First-principles data

With r²SCAN, we obtain for monoclinic As2S2O9 (P21/c, no. 14) a volume of 14.8 Å³/atom. In the lab, it shows a volume of 14.13 Å³/atom (diffraction).